Simulation summary

r²SCAN gives Ta4Mo2C3 (#156) an atomic volume of 13.3 Å³ per atom.
r²SCAN predicts that Mg2Sc2Pt3 (#166) (biaxially strained by -1.5% in the (0001) plane) has an atomic volume of 18.3 Å³ per atom.
HSE06+D3 gives C16H12N8S2 (#2) a computed bandgap energy of 2.86 eV.
PET-OMat-S (machine-learned potential) predicts that Ni4AgSe8 (F-43m) has a polycrystalline longitudinal sound velocity of 3.746 km/s, a transverse sound velocity vt of the polycrystalline aggregate of 1.803 km/s and a ΘD (elastic) of 219.7 K.
GLLB-SC predicts that ordered Ta1.5Nb0.5O5 (#8) (pressure: 8 GPa) (remark: doubtful: the cell's symmetry or starting geometry may have kept it from a lower structure) has a direction-averaged hole mass mh (harmonic mean) of 3.000 m_e.
PBE predicts that Ca3Ni2In7 (#65) has a computed lowest unoccupied minus highest occupied band energy on the Brillouin-zone sampling grid (can exceed the band gap, 0 if smaller than 0.1 eV) of 0.00 eV.
PBEsol gives GdNi2Al5 (Immm) an atomic volume of 16.1 Å³ per atom.
PBEsol gives CuInSe2 (#166) an atomic volume of 19.6 Å³ per atom. In experiments on CuInSe2 (I-42d), the volume is 24.24 Å³/atom (diffraction).
r²SCAN predicts that Au7Al (#225) has an a-axis lattice constant of 8.200 Å, a density ρ of 16.93 g/cm^3 and a mean nearest-neighbour (NN) spacing of 2.899 Å.
HSE06 gives CaLa2MnO6 (R-3) a formation energy of -2.93 eV per atom.
r²SCAN gives Pb3Sn2Se5 (#139) (biaxially strained by -0.5% in the (001) plane) an a-axis lattice constant of 4.306 Å, a lattice parameter c of 30.62 Å, a density ρ of 7.335 g/cm^3, a mean nearest-neighbour (NN) spacing of 3.024 Å, a minimum first-shell distance around Se of 2.995 Å and a longest Se–neighbour distance in the first coordination sphere of 3.148 Å.
PBEsol0 gives InGaMgO4 (R3m) (-1.6% biaxial strain in the (0001) plane) a computed bandgap energy of 4.45 eV.
GFN1-xTB (tight binding) gives ordered Ga0.6Al0.4As (#119) (biaxially strained by +1% in the (001) plane) an atomic volume of 23.3 Å³ per atom.
PBEsol predicts that MnFe6Pt (#25) (keeping the MnFe6Ni lattice) has a magnetic moment of 1.94 μ_B/atom.
HSE06 gives MgCdZn4Te6 (#156) a formation energy of -0.66 eV per atom.
LDA+SOC gives UPd2Si2 (#139) an electronic DOS in a window of about ±0.4 eV centered on the Fermi energy of 1.419 states/eV per atom, a max. atomic spin moment ms of 1.426 Bohr magnetons and a maximum absolute local orbital moment of 2.296 Bohr magnetons. Measurements on it find an ordered moment of 2.2 μB (for U, give or take 0.1, at 5 K, by neutron diffraction, on a single crystal).
MACE-MPA-0 (machine-learned potential) predicts that Cr2C (Fddd) (-4.5% biaxial strain in the (001) plane) has an atomic volume of 8.2 Å³ per atom.
PBEsol gives LaTaO4 (#61) (biaxially strained by -2.4% in the (001) plane) an atomic volume of 13.4 Å³ per atom. As measured, unstrained LaTaO4 (Pbca) has a volume of 13.66 Å³/atom (diffraction).
MACE-MPA-0 (machine-learned potential) gives Sc2FeZn4Ge2 (#139) (keeping the Sc2FeAl4Ge2 lattice) a stiffness matrix element C44 of 42.27 GPa, a Poisson's ratio (Hill) of 0.318, a polycrystalline longitudinal sound velocity of 5.087 km/s, a transverse sound velocity vt of the polycrystalline aggregate of 2.629 km/s and a ΘD (elastic) of 339.8 K.
PBEsol gives PbCd3S3Se (#160) a formation energy of -0.51 eV per atom.
BEEF-vdW predicts that TiVB2 (#26) (pressure: 5 GPa) has an electronic DOS in a window of about ±0.2 eV centered on the Fermi energy of 0.437 states/eV per atom.
r²SCAN gives Co3Fe2Pt (#156) a formation energy of -0.02 eV per atom.
r²SCAN predicts that A15 Ti3Ir (#223) (uniaxial [001] strain of +1%) has an electronic DOS in a window of about ±0.2 eV centered on the Fermi energy of 1.242 states/eV per atom, an elastic strain energy of 0.054 meV/atom and a stress along the uniaxial loading direction (positive for tension) of 0.299 GPa.
PBEsol gives Hf2Nb2WC5 (#160) (pressure: 3 GPa) an electronic DOS in a window of about ±0.4 eV centered on the Fermi energy of 0.290 states/eV per atom.